Calculated properties

crystal & space group & system & theory & result & experiment \\
\hline
alpha-RbC$_2$N$_3$ & - & - & PBEsol & lattice parameter a 8.548 Å; lattice parameter b 6.502 Å; ρ$_{calc}$ 2.382 g/cm³; average nearest-neighbour interatomic distance 1.488 Å; shortest interatomic distance d$_{min}$ 1.177 Å & a = 8.561, b = 6.617, c = 7.651 Å (diffraction, on the paper's own axes) \\
InHg & #166 & Zn$_{\mathrm{In}}$, under +2.4% of biaxial strain in the (0001) plane, 1 in 16 & PBEsol & lattice parameter a 3.683 Å; c lattice constant 12.77 Å; mean dopant-site bond length (CN = 6) 2.866 Å; atomic volume change ΔΩ/Ω$_0$ -0.601 % & - \\